PdCoSi2 (palladium cobalt silicide) [#26] by PW91 → D(E) averaged from about 0.2 eV below to about 0.2 eV above E_F 0.294 states/eV per atom
Fe3Au intermetallic [#221] by GGA-PBEsol (remark: doubtful) → net magnetic moment μ 2.0 μB per atom
CuAu-ordered In0.5Ga0.5Sb, +1% [110] uniaxial strain by PET-OMat-S (machine-learned potential) → wavenumber of the lowest-lying optical phonon at the Brillouin zone centre (negative if imaginary) 40.39 cm⁻¹
ordered Hf0.6Zr0.4S2, freestanding sheet, uniaxial ε = +1% along the shortest lattice translation by PET-OMat-S (machine-learned potential) → strain energy 0.851 meV atom⁻¹, 2D uniaxial stress σ (positive in tension) 0.691 N/m
TaRuO4 (tantalum ruthenium oxide) [#65], with the lattice vectors of TaNbO4 by GGA-PBE → D(E) averaged from about 0.2 eV below to about 0.2 eV above E_F 0.587 states/eV per atom
ordered GaTe0.5Se0.5 [#160] by r2SCAN+D4 → calculated minimum direct band gap 0.641 eV; vs measured: GaTe0.5Se0.5 (alloy, monoclinic, C2/m): band gap = 1.8 eV (nanostructure, photoluminescence)
WZ indium arsenide by r²SCAN → volume 28 Å3/atom; vs measured: InAs (F-43m): volume = 27.79 Å³/atom (diffraction)
Zr2MoWFe8 intermetallic [#156] by GGA-PBEsol (remark: doubtful) → net magnetic moment μ 0.2 μB per atom